DFT results

[DFT (r2SCAN)] K4BaSi3O9 [Ama2, #40]: volume = 15.9 Å³/atom
[DFT (r2SCAN)] Pd3Au4Al4 [Immm, #71]: volume = 15.9 Å³/atom
[DFT (r2SCAN)] LaPdGa5 [P4/mmm]: volume = 19.9 Å³/atom
[DFT (r2SCAN)] Ti8PdSi2Bi4 [I-42m, #121]: volume = 18.7 Å³/atom
[DFT (r2SCAN)] YHfPd4Al2 [P-6m2]: volume = 17.8 Å³/atom
[DFT (r2SCAN)] Rh3Zn3Sb [R-3m, #166]: volume = 15.7 Å³/atom
[r2SCAN+U] Na3Ni3IO8 [R-3m, #166]: volume = 11.7 Å³/atom
[DFT (r2SCAN)] SrRhAs [I4_1md, #109]: volume = 22.7 Å³/atom
[DFT (r2SCAN)] Ca3Fe4Si4 [I-43m]: volume = 17.9 Å³/atom
[r2SCAN+rVV10] NaCeSeS [R3m, #160]: volume = 25.9 Å³/atom
[r2SCAN+rVV10] Te (tellurium) [C2/m, #12]: volume = 32.0 Å³/atom; vs observed: Te (P3121): volume 33.99 Å³/atom (diffraction)
[DFT (r2SCAN)] NiIrPt2 [Cmmm, #65]: volume = 14.1 Å³/atom